First-principles data

DFT-PBEsol predicts that rutile magnesium difluoride (space group P42/mnm, No. 136) has a G_H of 50.61 GPa, a VRH-averaged elastic modulus E of 129.5 GPa, an elastic stiffness c11 of 132.8 GPa, an elastic stiffness c12 of 88.14 GPa, an elastic stiffness c13 of 62.28 GPa and an elastic stiffness c33 of 195.2 GPa. Experimentally, it has a shear modulus of 54.31 GPa (rutile, single crystal, 298 K, Hill average from single-crystal constants, ultrasonic pulse), a Young's modulus of 138 GPa (298 K), a C11 of 140.2 GPa (sellaite, single crystal), a C12 of 90 GPa (298 K, ultrasonic pulse superposition), a C13 of 61.5 GPa (tetragonal, single crystal, 298 K) and a C33 of 205.3 GPa (298 K, ultrasonic pulse superposition).

HSE12s gives the (010) surface of KH2N (space group P21212) (10.5 Å film) a calculated bandgap energy of 3.08 eV.

DFT (LDA) gives a N-on-O substitution (N_O) (site 3 of 4) in Bi2GeO5 (space group Cm, No. 8) (1-in-20 replacement) (remark: doubtful: it includes the strain energy of another functional's geometry) a substitution energy E_sub of 4.65 eV.

r²SCAN+D3(BJ) predicts that Ga2Te5 (space group I4/m) has an enthalpy of formation of -0.30 eV/atom.

DFT-PBEsol gives the (010) surface of In3BiTe (space group P21/m, No. 11) (film thickness 9.4 Å) (remark: doubtful) a work function of 3.89 eV.

DFT (r2SCAN) gives Mo2P3As (space group Cm, No. 8) a lattice parameter a of 11.36 angstrom, a lattice parameter b of 3.182 angstrom and a lattice parameter c of 5.079 angstrom.

r²SCAN+rVV10+SOC gives a P-on-C substitution (P_C) (site 3 of 4) in Hf2Ti3Nb3C4 (space group P3m1, No. 156) (1-in-16 replacement) (remark: doubtful: it includes the strain energy of another functional's geometry) a substitution energy E_sub of 1.17 eV.

DFT (r2SCAN) predicts that S substituting for Se (5-fold site) in SrLuCuSe3 (space group Cmcm) (1 in 18) has a lattice parameter a of 4.034 angstrom, a lattice parameter b of 13.50 angstrom, a lattice parameter c of 10.43 angstrom, a mean nearest-neighbor distance d_NN of the dopant site of 2.307 angstrom and an atomic volume change ΔΩ/Ω_0 of -0.478 %.

DFT (r2SCAN) gives a Sb-on-Co substitution (Sb_Co) (6-fold site) in Hf4Co7Ge6 (space group Im-3m, No. 229) (1-in-14 replacement) a substitution energy E_sub of 4.92 eV.

PET-OMat-S (machine-learned potential) gives the (001) surface of TaRu2 (space group I41/amd, No. 141) (film thickness 18.0 Å) a surface energy γ of 2.53 J m-2.

Stillinger-Weber (force field) gives Cd2Zn2Te3S (space group Cm) a shear sound speed (polycrystalline) of 2.061 km/s and a Debye characteristic temperature from elastic data of 224.6 K.

PET-OMat-S (machine-learned potential) predicts that the (110) surface of Ti5Rh4Pt (space group P4/mmm, No. 123) (film thickness 6.1 Å) has a surface energy γ of 1.90 J m-2.